DFT results

| compound | symmetry | case | lab value | method | remark | result |
|---|---|---|---|---|---|---|
| ordered Sn₀.₂₅Si₀.₇₅O₂ | No. 5 | - | - | DFT-r2SCAN | - | mean electronic relative permittivity 2.428; long-wavelength refractive index (mean over directions) 1.558 |
| bcc In | - | (110)-oriented surface, 5.4 Å thick film | bulk In (phase not stated): band gap 0 eV (a metal, no gap) | LDA (VWN) | - | calculated band gap 0.00 eV |
| Al₂CuMn | No. 123 | (110)-oriented surface, 6.0 Å thick film | - | DFT-PBE | - | magnetic moment 0.71 μB/atom |
| PdPt3Ge4 | Pm | - | - | DFT-PBEsol | - | mean distance from Pt to its 10 nearest neighbours 2.732 Å; mean distance from Pd to its 10 nearest neighbours 2.729 Å |
| GeO₁₂Si₂Sn₃ | No. 3 | - | - | optB88-vdW | doubtful: it includes the strain energy of another functional's geometry | energy of mixing from SnSiO4 and SnGeO4 in the P2 structure 4.672 meV/atom |
| AlPS₄ | No. 82 | (100)-oriented surface, 5.5 Å thick film | - | MACE-MPA-0 (machine-learned potential) | doubtful | surface energy -0.06 J/m2 |
| wolframite InO₄Ta | - | (010)-oriented surface, 11.6 Å thick film | - | HSE06@PBE | - | electron affinity 3.46 eV |
| Br₆CdCs₂Pb | No. 123 | - | - | DFT-r2SCAN | - | volume 37.8 Å³/atom |
| ordered GeAs₀.₅P₀.₅ | - | 2D form | - | DFT-PBE | - | electron affinity 3.88 eV |
| Al₂GaInO₆ | No. 146 | - | - | SevenNet-0 (machine-learned potential) | - | volume 10.1 Å³/atom |
| Si3GeSn2 | Imm2 | - | - | DFT-PBEsol | - | lattice constant a 4.120 Å; lattice constant b 4.134 Å; lattice constant c 17.53 Å; density 4.385 g/cm³; mean distance to the nearest neighbour 2.497 Å; shortest distance between two atoms other than H 2.415 Å |
| Al₃As₃GaSb | No. 8 | (010)-oriented surface, 10.2 Å thick film | - | PBE0@PBE | - | calculated band gap 1.84 eV |
| GaIn₂Se₄ | - | neutral vacancy on the indium sublattice (4-fold site) in a sheet, 28-atom simulation cell | - | DFT-PBEsol | - | height between the outermost atoms 9.885 Å; mean outward shift of the defect site's first shell of neighbours -0.425 Å; largest shift of a host atom 0.681 Å |
| CoNiSi2 | Pmn21 | - | - | DFT (LDA) | - | formation energy -0.65 eV/atom |
| Ge₂TiV | No. 44 | (100)-oriented surface, 8.0 Å thick film | - | DFT-PBEsol | - | density of states within about 0.2 eV of the Fermi level 0.826 states/eV per atom |
| matlockite (PbFCl) | P4/nmm | - | optical gap 4.59 eV (single crystal, transmission edge) | GLLB-SC | - | calculated smallest direct gap 5.943 eV |